Simulation summary

At the HSE level, orthorhombic SeTe3Zn4 (Pmm2, no. 25) shows an average volume per atom of 27.4 Å³ per atom.
Experimentally, unstrained AsCuS (Pnma) has a volume of 19.37 Å³/atom (diffraction). According to MACE-MPA-0 (machine-learned potential), trigonal AsCuS (P-3m1, no. 164) ((10-10) in-plane biaxial strain of -2.4%) has an average volume per atom of 19.4 Å³ per atom.
According to GGA-PBEsol, In2Sc2Zr (I4/mmm) has an average volume per atom of 22.6 Å³ per atom.
According to HSE, trigonal MoNbV (P3m1, no. 156) has an average volume per atom of 15.4 Å³ per atom.
According to GGA-PBEsol, monoclinic ClH2LuSe2 (P21/m, no. 11) has an average volume per atom of 19.2 Å³ per atom.
According to GGA-PBEsol, tetragonal Hf2N3Zr2 (I4/mmm, no. 139) has an average volume per atom of 13.3 Å³ per atom.
At the GGA-PBEsol level, cubic C4CuGaN4 (P-43m, no. 215) shows an average volume per atom of 19.4 Å³ per atom.
When SiZr (Cmcm) is measured, the volume is 17.49 Å³/atom (diffraction). According to r2SCAN+SOC, β-SiZr (Cmcm, no. 63) has an average volume per atom of 17.6 Å³ per atom.
At the HISS+SOC level, Sc2HfInC (P4/mmm) (+1.5% uniaxial strain along [110]) shows an average volume per atom of 18.5 Å³ per atom.
At the MACE-MPA-0 (machine-learned potential) level, monoclinic La2NaRbTe4 (P2/m, no. 10) shows an average volume per atom of 39.4 Å³ per atom.
According to GGA-PBEsol, cubic As4S8Si (F-43m, no. 216) (0.5 GPa) has an average volume per atom of 21.3 Å³ per atom.
At the GFN1-xTB (tight binding) level, rhombohedral AlGaP2 (R3m, no. 160) shows an average volume per atom of 21.9 Å³ per atom.
In the lab, AuZn (Pm-3m) shows a volume of 15.58 Å³/atom (diffraction). According to MACE-MPA-0 (machine-learned potential), B2 AuZn (Pm-3m, no. 221) has an average volume per atom of 16.2 Å³ per atom.
According to PBEsol+D3(BJ), tetragonal Ag2CuRbS2 (I4/mmm, no. 139) has an average volume per atom of 22.2 Å³ per atom.
Experiment gives unstrained BeN2Si (Pna21) a volume of 8.36 Å³/atom (diffraction). According to GGA-PBEsol, orthorhombic BeN2Si ((001) in-plane biaxial strain of +0.8%) has an average volume per atom of 8.4 Å³ per atom.
At the GFN1-xTB (tight binding) level, SnCSi6 (Cm) shows an average volume per atom of 19.7 Å³ per atom.
According to HSE, HfPd2Ag (P4/mmm) has an average volume per atom of 16.9 Å³ per atom.
At the r²SCAN level, CsYW2O8 (P-3m1) shows an average volume per atom of 21.5 Å³ per atom.
In the lab, Al2Ge2O7 (C2/c) shows a volume of 11.39 Å³/atom (diffraction). At the r2SCAN+D3(BJ) level, monoclinic Al2Ge2O7 (C2/m, no. 12) shows an average volume per atom of 10.6 Å³ per atom.
According to OFR2, cubic GaMnPd2 (Fm-3m, no. 225) has an average volume per atom of 14.2 Å³ per atom.
Measurements on unstrained HgS (F-43m) find a volume of 25.05 Å³/atom (diffraction). At the Stillinger-Weber (force field) level, metacinnabar (HgS) (+1% [001] uniaxial strain) shows an average volume per atom of 25.2 Å³ per atom.
According to PET-OMat-S (machine-learned potential), WFe4 (I4/mmm) has an average volume per atom of 12.4 Å³ per atom.
In the lab, PSi (Cmc21) at ambient pressure shows a volume of 20.64 Å³/atom (293 K, diffraction). According to r2SCAN+D3(BJ), rhombohedral PSi (R3m, no. 160) (4 GPa) has an average volume per atom of 18.5 Å³ per atom.
At the r²SCAN level, tetragonal IrRuW2 (I4/mmm, no. 139) shows an average volume per atom of 14.8 Å³ per atom.
According to r²SCAN, NiAu (P4/nmm) (at 8 GPa) has an average volume per atom of 13.5 Å³ per atom.
According to HSE12+SOC, MgHfPd2 (Fm-3m) (+3% biaxial strain in the (111) plane) has an average volume per atom of 17.6 Å³ per atom.
At the HSE level, CaGa2Sb2O7 (R32) shows an average volume per atom of 16.0 Å³ per atom.
At the optB88-vdW level, cubic IrNbTaTi (F-43m, no. 216) shows an average volume per atom of 16.3 Å³ per atom.
At the GGA-PBEsol level, NaAgF6 (R-3) (remark: doubtful: two programs disagree under PBEsol) shows an average volume per atom of 14.6 Å³ per atom.
At the LDA level, TiZn2Ge (P4/mmm) shows an average volume per atom of 13.9 Å³ per atom.
According to HSE, rhombohedral Ge4Sn (R3m, no. 160) (1.5 GPa) has an average volume per atom of 24.7 Å³ per atom.
According to r²SCAN, tetragonal NiRuSc2 (P4/mmm, no. 123) (10 GPa) has an average volume per atom of 14.9 Å³ per atom.